CaGe3Se2S2 [P4/mmm] was studied in PBEsol, where its formation energy equals -0.68 eV per atom.
TiSiC2 [R3m] (+0.75% (0001) biaxial strain) was studied in PBEsol (remark: without LO-TO splitting), where its highest zone-center phonon frequency equals 747 cm⁻¹.
MoWB8 [C2/m] (+2.4% [001] uniaxial strain, lateral dimensions fixed) was studied in PBEsol, where its mean distance to the nearest neighbour equals 1.890 Å, its shortest distance from B to its first shell of neighbours equals 1.805 Å and its longest distance from B to its first shell of neighbours equals 1.957 Å.
RbGaCuAs2 [P-4m2] (pressurized to 2 GPa) was studied in rSCAN, where its calculated band gap equals 0.00 eV.
Within PBEsol, CoCu2 [I4/mmm] (+2% biaxial strain parallel to (110), zero out-of-plane strain) is found to have a density of states within about 0.2 eV of the Fermi level of 0.831 states/eV per atom, a mean Fermi velocity of 3.546 10⁵ m/s, a spin polarisation near the Fermi level of -62.25 %, a largest spin moment on one atom of 1.640 μB, an energy relative to the unstrained cell of 8.283 meV/atom and a mean in-plane stress, positive in tension of 6.916 GPa.
K2TaSbO6 [P4/mmm] was studied in PET-MAD-S 1.6 (machine-learned potential) (remark: without LO-TO splitting), where its highest zone-center phonon frequency equals 812 cm⁻¹.
TiNbAl6 [P4/mmm] was studied in PET-OMat-S (machine-learned potential) (remark: without LO-TO splitting), where its highest zone-center phonon frequency equals 350 cm⁻¹.
Within PBEsol, SbGaPAs [R3m] is found to have a formation energy of 0.09 eV per atom.
Within MACE-MPA-0 (machine-learned potential), a sheet of WTe2 is found to have a mean in-plane Young's modulus of the sheet of 98.34 N/m.
InBNSb [R3m] was studied in PBEsol, where its density of states within about 0.2 eV of the Fermi level equals 0.128 states/eV per atom.
Within LDA, cubic lead hafnate is found to have a calculated band gap of 2.39 eV. Experimentally, PbHfO3 (perovskite, Pbam) has a band gap of 3.4 eV (optical measurement).
Sn2SSe [P4/mmm] (uniaxially strained by -0.8% along [100]) was studied in WC, where its volume equals 25.6 Å³ per atom.
Within PBEsol, Li2TaNbO6 [Amm2] is found to have a volume of 13.9 Å³ per atom.
Na3AuBr4 [I4/mmm] was studied in PBE, where its formation energy equals -1.19 eV per atom.
Within PBE, Sr2CaO3 [P-3m1] is found to have an elastic Debye temperature of 473.7 K.
antimony [Im-3m] was studied in PET-OMat-S (machine-learned potential), where its volume equals 27.3 Å³ per atom. In the lab, Sb (R-3m) shows a volume of 30.21 Å³/atom (299 K, diffraction).